MGGAC predicts that the (010) surface of orthorhombic CsBr3 (caesium tribromide) (Pnma) (13.1 Å film) has an electron affinity of 3.77 eV. mBEEF gives the (010) surface of monoclinic Ge4S2SeTe (P21/m) (9.8 Å film) (remark: doubtful: it includes the strain energy of another functional's geometry) a surface energy of 0.14 J/m2. r2SCAN+rVV10 gives a neutral germanium vacancy defect in hexagonal Co3GaGe2 (P6/mmm) (36-atom cell) (remark: doubtful) a net spin moment of the cell of 8.723 μB. r2SCAN gives the (100) surface of tetragonal SrMg2Zn2 (I4/mmm) (13.3 Å film) a work function of 3.34 eV. r2SCAN gives monoclinic Ni3RuCo4Si3Ge (Pm) a mean distance from Ru to its 13 nearest neighbours of 2.587 Å and a mean distance from Ni to its 13 nearest neighbours of 2.563 Å. HISS gives the (110) surface of cubic HfIrCoAl (F-43m) (8.7 Å film) (remark: doubtful: it includes the strain energy of another functional's geometry) a surface energy of 2.44 J/m2. HSE06 gives the (10-11) surface of rhombohedral Mg4YCu2 (R-3m) (8.1 Å film) a calculated band gap of 0.00 eV. MACE-MPA-0 (machine-learned potential) gives orthorhombic WB4 (tungsten tetraboride) (Immm) an elastic Debye temperature of 753.9 K. PBEsol predicts that cubic CuAuSn (F-43m) has a volume of 18.6 Å³/atom. MGGAC gives BeZn2S3 (Imm2) (remark: doubtful) a mean electron effective mass of 0.41 m_e. r2SCAN predicts that the (110) surface of monoclinic Nb2Mo2CN3 (P2/m) (10.2 Å film) has a density of states within about 0.2 eV of the Fermi level of 0.493 states/eV per atom. PBEsol predicts that a neutral oxygen vacancy defect (2-fold site) in a sheet of CuSO4 (cupric sulfate) (24-atom cell) (remark: doubtful) has an electron affinity of 6.77 eV. evGW0@PBEsol gives AgAlSSe (I212121) a calculated widest gap near the Fermi level of 2.433 eV and a calculated gap between filled and empty levels of 2.433 eV. PET-OMAD-S (machine-learned potential) predicts that the (110) surface of MnP-type palladium monogermanide (Pnma) (7.6 Å film) has a surface energy of 1.29 J/m2. Experiment gives SiP (Cmc21) a volume of 20.64 Å³/atom (293 K, diffraction). r2SCAN+D3(BJ) gives rhombohedral SiP (silicon monophosphide) (R-3m) a volume of 20.2 Å³/atom. LDA predicts that tetragonal Sc2RuAgC (P4/mmm) has a density of states within about 0.4 eV of the Fermi level of 0.538 states/eV per atom. PBEsol gives the (11-20) surface of CaVB4 (P6/mmm) (4.5 Å film) a density of states within about 0.2 eV of the Fermi level of 0.486 states/eV per atom. PBEsol predicts that the (11-20) surface of trigonal Li2TiN2 (P-3m1) (4.6 Å film) has an electron affinity of 2.95 eV. rev-vdW-DF2 gives a 2D form of monoclinic HfPtS4 (C2/m) (1 layer) an ionization energy of 6.30 eV. PBEsol predicts that the (100) surface of tetragonal SrHfPt (P4/nmm) (7.0 Å film) has a density of states within about 0.2 eV of the Fermi level of 1.342 states/eV per atom. HSE06+D3 predicts that a sheet of Bi2S2Te (R-3m) (2 layers) has an electron affinity of 4.73 eV. r2SCAN gives tetragonal Cr2Co5Ni (I4/mmm) (remark: doubtful: the cells may be in different spin or electronic states, so their differences needn't come from the stated change) a net magnetic moment of 1.70 μB/atom. SevenNet-l3i5 (machine-learned potential) gives InGa2BAs4 (R3m) (remark: without LO-TO splitting) a highest zone-center phonon frequency of 617 cm-1. AM05 gives the (100) surface of tetragonal CoPtCu2 (I4/mmm) (5.5 Å film) a net magnetic moment of 0.55 μB/atom. mBEEF predicts that the (111) surface of cubic Cs2BiF6 (Fm-3m) (10.7 Å film) (remark: doubtful: it includes the strain energy of another functional's geometry) has a surface energy of 0.09 J/m2. SG4 gives YPd3Ga4 (P4/mmm) a density of states within about 0.4 eV of the Fermi level of 0.478 states/eV per atom. r2SCAN+D3(BJ) predicts that rhombohedral Ta4SeS7 (R3m) has a volume of 20.1 Å³/atom. mBEEF gives the (010) surface of monoclinic Cu2CdGeS3Se (Cm) (11.7 Å film) an electron affinity of 4.58 eV. PBEsol predicts that the (001) surface of tetragonal YIr4Ga6 (I-42m) (9.2 Å film) has a surface energy of 1.75 J/m2. r2SCAN+SOC predicts that the (100) surface of Y2Pd2In (P4/mbm) (7.7 Å film) has a work function of 3.12 eV. r2SCAN gives monoclinic TaAg2Pt2 (Cm) a transverse speed of sound in a polycrystal of 2.126 km/s and an elastic Debye temperature of 280.4 K. PET-OMAD-S (machine-learned potential) predicts that a neutral zinc vacancy defect in cubic PtZn3 (Pm-3m) (32-atom cell, Zn-rich) has a formation energy of 0.97 eV.